Calculated properties

At the PBEsol level, tetragonal Cs2CrCl4 (No. 139) (+2% biaxial strain in the (001) plane, other dimensions held) shows a mean distance to the nearest neighbour of 2.745 Å, a shortest distance from Cr to its first shell of neighbours of 2.390 Å and a longest distance from Cr to its first shell of neighbours of 2.567 Å. At the PBEsol level, tetragonal Be2RuPt (No. 123) shows a density of states within about 0.2 eV of the Fermi level of 0.594 states/eV per atom and a mean Fermi velocity of 4.950 10⁵ m/s. According to HSE06@PBE, tetragonal KMgSb (No. 129) (-3% biaxial strain in the (001) plane) has a calculated smallest direct gap of 2.157 eV. At the SevenNet-l3i5 (machine-learned potential) level, rhombohedral ordered ZnS0.2Te0.8 (No. 160) shows a formation energy of -0.5 eV per atom. At the PBE level, CsLaZr2O6 (Amm2) shows a hole mass (harmonic mean over directions) of 1.443 m_e. At the rev-vdW-DF2 level, trigonal CdGePCl (No. 156) shows a volume of 22 Å³ per atom. At the PBEsol+D3 level, an atomically thin sheet of ordered Bi2Se0.5Te2.5 (+2% uniaxial strain along a shortest lattice vector, other dimensions held) (remark: doubtful) shows an ionization potential of 5.7 eV. At the PBEsol level, trigonal Te2MoO9 (No. 164) (at 9 GPa) shows a lattice constant a of 5.279 Å, a lattice constant c of 6.459 Å, a density of 5.275 g/cm³, a mean distance to the nearest neighbour of 1.862 Å, a shortest distance from O to its first shell of neighbours of 1.860 Å and a longest distance from O to its first shell of neighbours of 1.872 Å. Experimentally, BaO (Fm-3m) has a highest zone-centre phonon of 146 cm⁻¹ (infrared TO mode). At the PBE+D3(BJ) level, BaO (P4/nmm) (remark: without LO-TO splitting) shows a highest zone-center phonon frequency of 298 cm⁻¹. According to rSCAN, BaFe2ZrO6 (P4/mmm) has a density of states within about 0.2 eV of the Fermi level of 0.460 states/eV per atom, a spin polarisation near the Fermi level of -62.69 % and a largest spin moment on one atom of 3.478 μB. Experiment gives unstrained MnSe (P63mc) a volume of 24.70 Å³/atom (diffraction). At the r2SCAN level, hexagonal MnSe (No. 194) (-0.5% uniaxial strain along [0001]) shows a volume of 20 Å³ per atom. According to LDA, WMoS2Se2 (P-6m2) (-1% uniaxial strain along [1-100]) (remark: doubtful) has a mean electron effective mass of 0.63 electron masses. At the PBEsol level, trigonal ordered ZnSe0.5Te0.5 (No. 156) shows a lattice constant a of 4.135 Å, a lattice constant c of 6.796 Å, a density of 5.566 g/cm³, a mean distance to the nearest neighbour of 2.492 Å, a shortest distance from Zn to its first shell of neighbours of 2.442 Å and a longest distance from Zn to its first shell of neighbours of 2.630 Å. According to r2SCAN, rhombohedral VSn3S8 (No. 166) has a net magnetic moment of 0.1 μB per atom. According to LDA, TiVO4 (I-4m2) (started as Pmn21) (remark: doubtful: it includes the strain energy of another functional's geometry) has an energy relative to the P-421m structure of 26.75 meV/atom. According to SevenNet-l3i5 (machine-learned potential), monoclinic SrC2N2O2 (No. 15) has a lowest optical phonon at the zone centre (negative if imaginary) of 60.06 cm⁻¹. According to PBE, orthorhombic Zr2NTe (No. 25) (-3% biaxial strain in the (100) plane) has a calculated band gap of 0.0 eV. According to PET-OMAD-S (machine-learned potential), cubic ordered Si0.125Ge0.875 (No. 215) (remark: without LO-TO splitting) has a highest zone-center phonon frequency of 370 cm⁻¹. According to PBEsol, monoclinic GeSi2O6 (No. 5) (+0.8% uniaxial strain along [100]) (remark: doubtful) has a hole mass (harmonic mean over directions) of 3.364 m_e. At the PBEsol level, a sheet of In3GaS4 (remark: doubtful) shows a hole mass (harmonic mean over directions) of 3.947 m_e. According to PBE, hexagonal Be2YN2Cl (No. 187) (+1.6% biaxial strain in the (0001) plane) (remark: doubtful) has a hole mass (harmonic mean over directions) of 1.451 m_e. According to r2SCAN, Ba3Sn2 (P43212) (+1% uniaxial strain along [001]) has a lattice constant a of 6.648 Å, a lattice constant c of 18.24 Å, a density of 5.350 g/cm³, a mean distance to the nearest neighbour of 3.336 Å, a shortest distance from Ba to its first shell of neighbours of 3.530 Å and a longest distance from Ba to its first shell of neighbours of 4.660 Å. At the revPBE level, RhZr (Pm-3m) shows a formation energy of -0.8 eV per atom. According to PBEsol, hexagonal Sc2In (No. 194) (-2.4% biaxial strain in the (10-10) plane) has a volume of 22 Å³ per atom.